Simulation summary

Compound & Space group & Case & lab value & Theory & Remark & ΔHf [eV per atom] \\
\hline
Br4H2LuSc & No. 187 & 1 + 1 superlattice & - & r2SCAN+D3(BJ) & - & -1.74 \\
Sc2NiRuGa2 & Pmma & 1 + 1 superlattice & - & SevenNet-l3i5 (machine-learned potential) & - & -0.59 \\
Ni3Pt & No. 139 & - & - & PBEsol & - & -0.07 \\
Ir6NbW & No. 187 & 1 + 1 superlattice & - & r2SCAN & - & -0.53 \\
Mg2Si2Y & No. 139 & - & - & HSE06 & doubtful: it includes the strain energy of another functional's geometry & -0.39 \\
AgInSTe & No. 160 & - & - & r2SCAN & - & -0.32 \\
AgAl4CoNiPt & No. 47 & 1 + 1 superlattice & - & HSE06 & doubtful: it includes the strain energy of another functional's geometry & -0.62 \\
AuCuHf2Sc4 & No. 47 & 1 + 1 superlattice & - & BEEF-vdW & - & -0.23 \\
2H-Te2W & No. 194 & - & Te2W (Pmn21): formation enthalpy -38 kJ/mol (single crystal, 298.15 K, fluorine combustion calorimetry) & r2SCAN+rVV10 & - & -0.08 \\
A15 SnV3 & - & - & formation enthalpy -66.9 kJ/mol (cubic, 298 K) & r2SCAN+rVV10 & - & -0.13 \\
rutile O2Sn & - & - & formation enthalpy -580.7 kJ/mol (tetragonal, 298 K) & LAK & doubtful: it includes the strain energy of another functional's geometry & -2.00 \\
BiCo2In2Ni2Sb & No. 6 & 2 + 2 superlattice & - & r2SCAN & - & 0.06 \\
BHf2 & No. 166 & - & - & MACE-MPA-0 (machine-learned potential) & - & -0.51 \\
H8Lu2Sr & No. 123 & - & - & SOGGA & - & -0.37 \\
ordered HfTa0.5Nb0.5Cr4 & No. 115 & 2 + 2 superlattice & - & HSE06 & - & 0.64 \\
CaCdO6Si2 & No. 123 & 1 + 1 superlattice & - & MACE-MPA-0 (machine-learned potential) & - & -2.44 \\
chalcopyrite MgSb2Sn & - & - & - & SevenNet-0 (machine-learned potential) & - & -0.15 \\
ordered Mg2Zn0.5Hg0.5As2 & No. 156 & 1 + 1 superlattice & - & HSE06 & - & -0.50 \\
NNb2Zr & No. 129 & - & - & BEEF-vdW & doubtful: it includes the strain energy of another functional's geometry & -0.80 \\
SZr & No. 194 & - & - & PBEsol & - & -1.74 \\
BaPdRuSi2 & No. 119 & - & - & PET-OMAD-S (machine-learned potential) & - & -0.67 \\
BY5 & No. 166 & - & - & PBEsol & - & 0.05 \\
PbS6SnTh2 & No. 6 & 1 + 1 superlattice & - & MACE-MPA-0+D3(BJ) (machine-learned potential) & - & -1.49 \\
C3Hf2Y & No. 164 & - & - & PET-OMat-S (machine-learned potential) & - & -0.67 \\
ErPdAsP & P4/nmm & - & - & MS1 & doubtful: it includes the strain energy of another functional's geometry & -1.02 \\
Cu3Li & No. 139 & - & - & HSE06 & - & -0.03 \\
Mo2NiRh & No. 59 & - & - & r2SCAN & - & -0.09 \\
AlScTe2 & No. 164 & 4 + 4 superlattice & - & mBEEF & - & -0.69 \\
BiCl2O4PbSbSn & No. 38 & 1 + 1 superlattice & - & LDA & doubtful: it includes the strain energy of another functional's geometry & -1.52 \\
Cu3SiSr & No. 129 & - & - & MS-PBEl & doubtful: it includes the strain energy of another functional's geometry & -0.14 \\
Co2GeMn & No. 225 & - & formation enthalpy -126.4 kJ/mol (powder, 298 K, high-temperature direct synthesis calorimetry) & LDA & - & -0.22 \\
Au5Cu5Sn2 & No. 3 & 1 + 1 superlattice & - & LDA & doubtful: it includes the strain energy of another functional's geometry & -0.02 \\